We ran GGA-PBEsol on CoPd (space group P-6m2, no. 187) (+1.5% uniaxial strain along [0001], other dimensions held) and found that its density of states within about 0.2 eV of the Fermi energy is 1.046 states/eV per atom, its average Fermi velocity is 3.311 10⁵ m/s, its spin polarisation near the Fermi level is -73.97 %, its largest single-site spin moment (m_max) is 1.935 Bohr magnetons, its ΔE vs. the undeformed cell is 3.213 meV atom⁻¹ and its axial stress under uniaxial loading (tensile positive) is 5.334 GPa. In experiments on unstrained CoPd (alloy, Fm-3m), the ordered moment is 2 μB (for Co, neutron diffuse scattering).